Computed values

rSCAN run on Sr2AgBi [P4/mmm], started as P4/mmm (form 2) (remark: doubtful: it includes the strain energy of another functional's geometry) finished: energy relative to the P4/mmm (form 1) structure = -64.07 meV/atom
PET-MAD-S 1.6 (machine-learned potential) run on tetragonal Pd₄Cu₃Ga [No. 139] finished: bulk modulus = 142 GPa
PBEsol run on rhombohedral LaAsO₃ [No. 160], lattice parameters set to LuAsO₃ values finished: computed band gap = 3.2 eV
MACE-MPA-0 (machine-learned potential) run on orthorhombic GaB₄P₄Sb [No. 44] finished: elastic Debye temperature = 502.0 K
PBEsol run on trigonal Ti₃Ru₄Ni₂Al₃ [No. 156] finished: volume = 13 Å³/atom
PBEsol run on monoclinic Cs₂UO₂Cl₄ [No. 12], +3% equibiaxial strain in (010) finished: static dielectric constant = 8
PBEsol run on monoclinic LiC₂O₂ [No. 12] finished: elastic Debye temperature = 426.0 K
MACE-MPA-0 (machine-learned potential) run on K2RuO2F4 [C2/m] finished: volume = 16 Å³/atom
HSE06 run on Rh3P2 [P-4m2] finished: density of states within about 0.2 eV of the Fermi level = 0.332 states/eV per atom
LDA run on monoclinic Hf₂Sn₃Te₁₀ [No. 12] finished: computed band gap = 0.0 eV
PBEsol run on Bi2O3 [P-421c], +1% biaxial strain in the (001) plane, other dimensions held finished: computed smallest direct gap = 1.420 eV [observed: unstrained Bi2O3 (β, tetragonal, P-421c): band gap = 2.58 eV]
MACE-MPA-0 (machine-learned potential) run on trigonal Ca₂IrPtO₆ [No. 164] (remark: without LO-TO splitting) finished: highest zone-center phonon = 593 cm-1 [observed: CaIr0.5Pt0.5O3 (alloy, Cmcm): highest zone-centre phonon = 692 cm⁻¹ (Raman spectroscopy)]